According to GGA-PBEsol, KP6 (space group Pm-3m) has a volume per atom of 28.6 Å^3/atom.
According to GGA-PBEsol, ZrTiPd2Si2 (space group I-4) has a volume per atom of 17.8 Å^3/atom.
At the PET-OMat-S (machine-learned potential) level, AgCu (space group P4/mmm) (-1.5% uniaxial strain along [110]) shows a volume per atom of 14.8 Å^3/atom.
At the r²SCAN level, CuZnGa2 (space group Cmcm) (biaxial ε∥ = -2%, (010) plane) shows a largest Cu–ligand distance in the first coordination shell of 2.661 Å and a perpendicular strain ε⊥ along the (010) normal of 1.439 %.
According to MACE-MPA-0 (machine-learned potential), HfCo4Zn2Ge (space group P4/mmm) has a formation enthalpy of -0.25 eV per atom.
At the PBEsol+SOC level, U2RuC2 (space group I4/mmm) shows a computed band gap Eg of 0.00 eV.
According to optB88-vdW, Ba2ZnAl (space group Imm2) (biaxial ε∥ = -0.75%, (100) plane) (remark: doubtful: the k-mesh, or the interpolation on it, may be too coarse) has a density of electronic states g(E) within roughly 0.2 eV on either side of the Fermi level of 0.758 states/eV per atom, a Fermi-surface average of vF of 3.638 10⁵ m/s and an E_strained − E_unstrained of 0.971 meV per atom.
According to PET-OMat-S (machine-learned potential), Cu3AsS4 (space group Pm) has a volume per atom of 18.9 Å^3/atom. As measured, Cu3AsS4 (Pmn21) has a volume of 18.37 Å³/atom (diffraction).
At the HSE level, YNbSe4 (space group I41/a) shows a computed band gap Eg of 1.16 eV.
At the AM05 level, LuLiSSe (space group C2/m) (remark: doubtful: it includes the strain energy of another functional's geometry) shows a formation enthalpy of -1.67 eV per atom.
At the rSCAN level, Sc2TiAs3 (space group P-3m1) (remark: doubtful: it includes the strain energy of another functional's geometry) shows a formation enthalpy of -1.40 eV per atom.
According to GGA-PBEsol, CsCrSO6 (space group P312) (on the lattice of CsMoSO6) has a maximum local spin moment of 1.064 Bohr magnetons.
According to PET-MAD-S 1.6 (machine-learned potential), WAlS4 (space group Cmmm) has a minimum optical phonon frequency ω_min at the Γ point (imaginary modes negative) of -40.46 cm-1.
At the rSCAN level, NaLaCo4O8 (space group F-43m) shows a conduction-band effective mass of 1.16 m_e.
According to GGA-PBEsol, MnRuRhGa (space group R3m) (at 12 GPa) has a volume per atom of 12.5 Å^3/atom.
At the HSEsol level, Ta3TiC2Ge2 (space group P3m1) shows a computed band gap Eg of 0.00 eV.